According to evGW0 from r2SCAN, ScAsSe2S (P63/m) has a minimum direct band gap (evGW0) of 2.18 eV.
At the evGW0 from r2SCAN level, B9C2N9 (P1) shows a minimum direct band gap (evGW0) of 4.17 eV.
At the evGW0 from r2SCAN level, SnGe2O6 (P-31m) shows a minimum direct band gap (evGW0) of 4.30 eV.
At the evGW0 from r2SCAN level, wurtzite BAs (P63mc) shows a minimum direct band gap (evGW0) of 3.19 eV. Experimentally, BAs (zinc blende, F-43m) has a smallest direct gap of 4.12 eV (300 K, spectroscopic ellipsometry).